formula & space group & case & method & result & expt. \\
\hline
β-gallium monoselenide & - & - & HSE06 hybrid DFT & calculated E_gap 1.89 eV & band gap = 2.0 eV \\
zirconium nitride bromide (ZrNBr) & Pmmn, No. 59 & - & r2SCAN+rVV10 & volume per atom 21.5 Å³/atom & volume = 21.37 Å³/atom (diffraction) \\
AcIr2Al2 & P4/nmm, No. 129 & - & r2SCAN meta-GGA & proportion of the equilibrium crystal habit covered by {001} faces 7.2 % & - \\
Sn3GeO5 & P2_1, No. 4 & Cl_i defect & the study of a defect (r2SCAN, against HSE06's band edges) & defect formation energy at mid-gap under the most favorable growth conditions 1.91 eV; formation energy of interstitial Cl at mid-gap, referenced to elemental Cl 0.19 eV & - \\
Sr2Zr7O16 & R-3, No. 148 & Fe_i defect & r2SCAN, against HSE06's band edges & donor ionization energy ΔE_D from the conduction band edge 1.57 eV; acceptor ionization energy 4.86 eV; depth ΔE of the deepest defect level from the closer of E_c and E_v 2.42 eV & - \\
Ca4Ge2O & P2_1/m, No. 11 & - & r2SCAN meta-GGA & volume per atom 25.4 Å³/atom & - \\
B27-titanium monoboride & - & - & r2SCAN+rVV10 & volume per atom 10.6 Å³/atom & volume = 10.67 Å³/atom (diffraction) \\
Sr2CuAl7 & I4/mmm, No. 139 & - & r2SCAN meta-GGA & ρ 3.37 g/cm^3; decomposition energy (negative if stable) 1 meV per atom; cohesive energy (E_coh) 3.56 eV per atom; total DOS at the Fermi energy 0.25 per eV per atom & - \\
V7Sn & I4/mmm & - & DFT (PBEsol) & modulus of elasticity in shear 55 GPa; E 151 GPa & - \\
Mg3In2O6 & Pmc2_1, No. 26 & - & HSE06 hybrid DFT & calculated minimum direct energy gap 3.68 eV & - \\
MgSnAsP(010) slab & Cc, No. 9 & - & r2SCAN meta-GGA & ionization potential (IP) 5.58 eV & - \\
Be15Ge17P32 & P-4, No. 81 & no spin & HSE06 hybrid DFT & ΔE_f -0.30 eV per atom & - \\
NaSbTe2 & R-3m, No. 166 & - & G0W0 from r2SCAN (with r2SCAN's spin-orbit coupling added) & calculated lowest direct energy gap at the G0W0 level including spin–orbit interaction 1.29 eV; calculated energy difference between the lowest direct and fundamental quasiparticle gaps (G₀W₀ including spin–orbit coupling) 0.19 eV & - \\
tetragonal diplatinum silicide & - & S_i defect & r2SCAN meta-GGA & effective volume of one added sulfur atom 20.2 Å^3; change in total magnetic moment of the cell on adding one S atom 0.00 Bohr magnetons & - \\
Ge4TeS3 & Pmn21 & - & r2SCAN+rVV10 & net magnetization 0.00 Bohr magnetons per atom & - \\
CuCr2Se4 & Fd-3m & (100) surface, slab: large & learned potential, on a structure that it relaxed and DFT didn't & MLIP adsorption energy of Cl (MLIP-relaxed structure, no DFT relaxation) 0.03 eV & - \\
MgCdTe2 & P3m1, No. 156 & - & r2SCAN+rVV10 & bulk modulus B_0 40 GPa & - \\
Hf3InN & Cmcm, No. 63 & isolated Cu impurity & r2SCAN meta-GGA & enthalpy of solution of Cu -0.06 eV; enthalpy of solution of Cu at saturation 0.47 eV; lattice volume change per dissolved copper atom -7.6 Å^3; ΔH_sol(saturation) − ΔH_sol(elemental reference) 0.54 eV & - \\
FeCo5Ga4 & P4/mmm & - & r2SCAN meta-GGA & average energy of a set of vacancies 0.61 eV & - \\
CuAlSiSe4 & I-4 & - & HSE06 hybrid DFT & calculated minimum direct energy gap 2.25 eV; ρ 4.50 g/cm^3; decomposition energy (negative if stable) 50 meV per atom & CuAlSiSe4 (tetragonal): density = 4.23 g/cm³ \\
Zr2NiGa3 & Cm & - & r2SCAN meta-GGA & volume per atom 16.6 Å³/atom & - \\
Ba5Bi3O & I4/mcm & - & r2SCAN meta-GGA & net magnetization 0.00 Bohr magnetons per atom & - \\
Ti4CN3 & Pm-3m & - & DFT-LDA & net magnetization 0.00 Bohr magnetons per atom & - \\
PdAsSe(110) slab & P2_13, No. 198 & slab: large & r2SCAN meta-GGA & adsorption energy E_ads of C at the r2SCAN level 3.92 eV & - \\